DFT (PBE) predicts that InCuAu2Sn2 (space group Immm) has a density of states within about 0.2 eV of the Fermi level of 0.387 states/eV per atom.
Measurements on Fe3Ge (Pm-3m) find an ordered moment of 2.2 μB (for Fe, by magnetisation measurements). DFT (PBEsol) predicts that D03 Fe3Ge has a density of states within about 0.2 eV of the Fermi level of 0.830 states/eV per atom, a mean Fermi velocity of 2.946 10⁵ m/s, a spin polarisation near the Fermi level of -18.69 % and a largest spin moment on one atom of 2.566 μB.
DFT (PBE) gives Hf3Pt (space group P63/mmc) a density of states within about 0.2 eV of the Fermi level of 1.038 states/eV per atom.
rev-vdW-DF2 predicts that WTiP2I2 (space group P-6m2) has a density of states within about 0.2 eV of the Fermi level of 1.377 states/eV per atom.
DFT (LDA) predicts that VMoN2 (space group P4/mmm) (at 3 GPa) has a density of states within about 0.2 eV of the Fermi level of 0.795 states/eV per atom.
PBE+D3(BJ) gives MoVS4 (space group P-6m2) a density of states within about 0.2 eV of the Fermi level of 0.317 states/eV per atom, a spin polarisation near the Fermi level of -35.64 % and a largest spin moment on one atom of 0.677 μB.
DFT (PBE) predicts that SrZrFe4 (space group F-43m) (no spin) (remark: doubtful) has a density of states within about 0.2 eV of the Fermi level of 2.255 states/eV per atom and an energy relative to the ferromagnetic start of 278.9 meV per Fe atom.
DFT (PBE) predicts that rock-salt InN has a density of states within about 0.2 eV of the Fermi level of 0.026 states/eV per atom, a shear modulus (Hill average) of 92.76 GPa, a Young's modulus (Hill average) of 231.9 GPa, an elastic constant C11 of 245.1 GPa, an elastic constant C12 of 109.2 GPa and an elastic constant C44 of 114.3 GPa.
PBE+D3(BJ) predicts that B4N3Sb (space group Imm2) has a density of states within about 0.2 eV of the Fermi level of 0.293 states/eV per atom.
MS2 gives PtPb4 (space group Ccce) a density of states within about 0.2 eV of the Fermi level of 0.374 states/eV per atom.
DFT (PBEsol) predicts that In2NAs (space group R3m) has a density of states within about 0.2 eV of the Fermi level of 0.185 states/eV per atom.
DFT (PBE) predicts that PtNi3AuZn3 (space group P-4m2) (remark: doubtful: the average over energy may be far from the value at the Fermi level itself, and can even change the other way) has a density of states within about 0.2 eV of the Fermi level of 0.665 states/eV per atom.
DFT (PBE) predicts that Ni5Ge2Si3 (space group P4/mmm) has a density of states within about 0.2 eV of the Fermi level of 0.340 states/eV per atom.
DFT (PBE) predicts that SnPtCo2O4 (space group C2/m) (+0.8% biaxial strain in the (001) plane) has a density of states within about 0.2 eV of the Fermi level of 0.246 states/eV per atom.
vdW-DF predicts that a 2D sheet of IrO2 (+1% biaxial strain in its plane) has a density of states within about 0.2 eV of the Fermi level of 0.926 states/eV per atom, an energy relative to the unstrained cell of 3.720 meV/atom and a mean in-plane stress, positive in tension of 1.849 N/m.
DFT (LDA) gives TiTaNbRu3 (space group Amm2) a density of states within about 0.2 eV of the Fermi level of 0.793 states/eV per atom.
DFT (r2SCAN) gives La2FeAlO6 (space group P4/mmm) a density of states within about 0.2 eV of the Fermi level of 0.232 states/eV per atom and a spin polarisation near the Fermi level of -52.59 %.
DFT (PBEsol) gives KFe2As2 (space group I4/mmm) (-0.5% uniaxial strain along [100]) a density of states within about 0.2 eV of the Fermi level of 0.843 states/eV per atom, a spin polarisation near the Fermi level of -64.91 %, a largest spin moment on one atom of 0.820 μB, an energy relative to the unstrained cell of 0.058 meV/atom and a uniaxial stress, positive in tension of -0.254 GPa.
AM05 gives Fe4CoNi2 (space group R-3m) a density of states within about 0.2 eV of the Fermi level of 1.239 states/eV per atom, a spin polarisation near the Fermi level of -74.87 % and a largest spin moment on one atom of 2.749 μB.
DFT (PBE) predicts that YNi2B2C (space group I4/mmm) has a density of states within about 0.2 eV of the Fermi level of 0.493 states/eV per atom.
SCAN gives bcc Ta (+1.5% biaxial strain in the (001) plane, other dimensions held) a density of states within about 0.2 eV of the Fermi level of 1.340 states/eV per atom and a mean Fermi velocity of 6.045 10⁵ m/s.
DFT (PBEsol) gives HfTi2TaSi4 (space group Pmmm) (at 16 GPa) a density of states within about 0.2 eV of the Fermi level of 0.476 states/eV per atom.
DFT (LDA) predicts that B2 CoAl (space group Pm-3m) (on the lattice of CoFe) has a density of states within about 0.2 eV of the Fermi level of 0.389 states/eV per atom, a mean Fermi velocity of 3.075 10⁵ m/s and a largest spin moment on one atom of 0.000 μB.
PBE+D3 gives Zn3Sb2 (space group Pn-3m) (remark: doubtful) a density of states within about 0.2 eV of the Fermi level of 0.260 states/eV per atom.